Simulation summary

L10 CoPt / revTPSS / net magnetic moment: 1.1 μB/atom; vs lab value: net moment = 1.2 μB/atom
tetragonal Au1 Ni1 (P4/nmm), at 6 GPa / r2SCAN+rVV10 / net magnetic moment: 0.3 μB/atom
monoclinic NiTa2O6 (nickel tantalate) (C2/m) / DFT-r2SCAN / net magnetic moment: 0.2 μB/atom
hexagonal Al3 Co1 Ga2 Nb3 (P-62m) / PBEsol+SOC / net magnetic moment: 0.1 μB/atom
Co3Ge2 (R-3m) / r2SCAN+rVV10 / net magnetic moment: 0.6 μB/atom
TiAg (Pmma), +2.4% biaxial strain in the (010) plane / LDA+SOC / net magnetic moment: 0.1 μB/atom
cubic Co1 In2 Pd1 (Fm-3m) / DFT-r2SCAN / net magnetic moment: 0.4 μB/atom
orthorhombic Fe1 Ir5 (Cmmm), -1.2% [100] uniaxial strain / DFT-PBEsol / net magnetic moment: 0.0 μB/atom
cubic TiN (titanium nitride) (Pm-3m) / SCAN (remark: doubtful: the cell isn't fully relaxed) / net magnetic moment: 0.2 μB/atom
MnFe7 (Fm-3m), on the lattice of MnNi7 / DFT (LDA) / net magnetic moment: 0.0 μB/atom
monoclinic NiPSe3 (nickel phosphorus triselenide) (C2/m), (001) in-plane biaxial strain of +1.2% / DFT (LDA) (remark: not the ground state) / net magnetic moment: 0.1 μB/atom
Fe2CoPtNi2 (P4mm), -2.4% biaxial strain in the (110) plane / mTASK / net magnetic moment: 1.7 μB/atom
trigonal Hg1 Mn1 Se1 Te1 (P3m1) / DFT (LDA) (remark: not the ground state) / net magnetic moment: 1.2 μB/atom
VNiPt2 (P4/mmm) / DFT-r2SCAN / net magnetic moment: 0.3 μB/atom
1T-VSe2 (P-3m1), +1% uniaxial strain along [0001] / DFT (LDA) / net magnetic moment: 0.0 μB/atom
rhombohedral F6 Os1 Rb1 (R-3), in the KOsF6 lattice / DFT-r2SCAN / net magnetic moment: 0.4 μB/atom